DFT results

Formula, Space group, lab value, Functional, Theoretical band gap [eV]
potassium barium bismuth chloride KBaBiCl6, P-31c, -, HSE06, 4.87
LaSeO4Br, C2/m, -, DD-RSH-CAM with spin-orbit coupling, 5.53
CeAu4Ga2 intermetallic, I4/mmm, -, r²SCAN, 0.00
CuPt-ordered In2SbAs, R3m, "InAs0.50Sb0.50 (alloy, zinc blende, F-43m): band gap = 0.11 eV (film, 5 K, magneto-infrared transmission)", GGA-PBE, 0.00